- WRu3O8 (space group P2/m), +1.5% biaxial strain in the (001) plane: PBEsol calculated band gap 0.00 eV
- monoclinic Sn7CdO8 (space group Cm): HSE06@PBE (remark: doubtful: the step to a band edge, which was taken from another method's bands, may not hold here) calculated band gap 0.70 eV
- trigonal ordered In0.5Al0.5N (space group P3m1), +1% biaxial strain in the (0001) plane: GW (G0W0 from PBEsol) calculated band gap 1.95 eV [lab value: In0.5Al0.5N (alloy, wurtzite, P63mc): optical gap = 2.56 eV (film, sputtered on sapphire, degenerate n-type 10^20-10^21 cm-3, Burstein-Moss shifted)]
- zinc-blende ZnS (space group F-43m), -3.6% biaxial strain in the (001) plane, other dimensions held: HSE06 calculated band gap 3.78 eV [lab value: unstrained ZnS (β, F-43m): band gap = 3.6 eV (0 K)]
- tetragonal SiO2 (space group I4_1/amd), +4.5% biaxial strain in the (100) plane, other dimensions held: HSE06@PBE calculated band gap 6.89 eV [lab value: unstrained SiO2 (amorphous): band gap = 8.9 eV (approximate)]
- tetragonal TiMo2 (space group I4/mmm): LDA calculated band gap 0.00 eV
- tetragonal ordered Sn0.25Si0.25Ge0.5 (space group P-4m2), +2.4% uniaxial strain along [001]: HSE06 calculated band gap 0.36 eV
- orthorhombic CaHgF4 (space group Cmmm): PBE+D3(BJ) calculated band gap 2.51 eV
- monoclinic ordered MgS0.25Se0.25Te0.5 (space group Pm): PBEsol calculated band gap 1.45 eV
- BAlN2 (space group C2): GW (G0W0 from PBEsol) calculated band gap 4.03 eV
- Ga4P2AsSb (space group P-42m): PBE+D3(BJ) calculated band gap 0.31 eV
- KLiH2S2 (space group P-4m2): PBE calculated band gap 3.09 eV
- thiospinel CuTi2S4 (space group Fd-3m): PBE calculated band gap 0.00 eV [lab value: band gap = 0 eV (a metal, no gap)]
- tetragonal ScAg2 (space group I4/mmm): PBEsol+SOC calculated band gap 0.00 eV
- Li3AgCl4 (space group R-3m): PBEsol calculated band gap 3.16 eV
- hexagonal ScMg2Se3F (space group P-6m2), +3% biaxial strain in the (0001) plane: GW (G0W0 from PBE) calculated band gap 3.05 eV